Compound  Symmetry  System  Functional  Remark  Result  experimental value
CaLaAlSiN4  I-4  -  an estimate of Ce³⁺'s light (PBEsol ΔSCF and a learned potential's force constants)  -  estimated ΔE_Stokes(Ce³⁺) 0.18 eV; estimated FWHM of each of the two Ce³⁺ emission bands at 300 K 172 meV  -
Zn₂MnTe₃  Cmc2₁, #36  -  r²SCAN  -  cell volume per atom 29.6 Å3/atom  -
TlRh₂O₄  R-3m, #166  -  r²SCAN  -  net magnetization 0.00 μB per atom  -
YNi₁₁Si  C2/m, #12  -  r²SCAN  -  elongation of the Wulff shape 1.02; flatness of the Wulff polyhedron 1.02; surface area fraction of the dominant form on the equilibrium crystal shape 16 %; average surface energy of the equilibrium crystal shape 2.14 J/m^2; energy of formation of a 5 nm nanocrystal -0.043 eV atom⁻¹; sphericity Ψ of the equilibrium particle shape 0.97  -
ZrGaAl₂  P4/mmm, #123  -  r²SCAN  -  bulk modulus B0 108 GPa  -
Ti₃AuGa₂C₂  P6₃/mmc, #194  -  r²SCAN  -  cell volume per atom 13.6 Å3/atom  -
Ac₂Co  Pnma, #62  -  r²SCAN  -  elastic shear modulus 14 GPa; Young's modulus 37 GPa  -
Re₃RuC₂  Pmn2₁, #31  -  r²SCAN  -  net magnetization 0.00 μB per atom  -
TiNi  Pnma  -  r²SCAN  -  enthalpy of formation -0.40 eV atom⁻¹  TiNi (phase not stated): formation enthalpy = -15.9 kcal/mol (298 K)
Ni10Zn8PbBi2  I4/mmm  -  r²SCAN  -  surface area fraction of the dominant form on the equilibrium crystal shape 67 %; elongation of the Wulff shape 1  -
Na₁₆B₈O₂₁  P1, #1  -  HSE06  -  net magnetization 0.00 μB per atom  -
Ta₂Co₂AlGe  P-4m2, #115  (1 0 0) slab  r²SCAN  -  surface energy σ 2.43 J/m^2  -
scheelite TmVO₄  -  -  HSE06  4f levels left out  calculated bandgap energy 4.22 eV  TmVO4 (I41/amd): band gap = 3.7 eV (optical measurement)
FeNi₆Si  Fm-3m, #225  -  r²SCAN  -  density ρ 8.50 g/cm3; energy above the convex hull of competing phases 31 meV per atom; cohesive energy Ec 4.91 eV atom⁻¹; density of states at the Fermi energy 0.65 per eV per atom  -
ordered MgTe₀.₅Se₀.₂₅S₀.₂₅  I-42m, #121  -  HSE06  -  calculated bandgap energy 2.70 eV  -
ordered Zn₂In₀.₇₅Ga₁.₂₅O₅  R3m, #160  -  r²SCAN  -  calculated minimum vertical gap between the valence and conduction bands 1.47 eV  -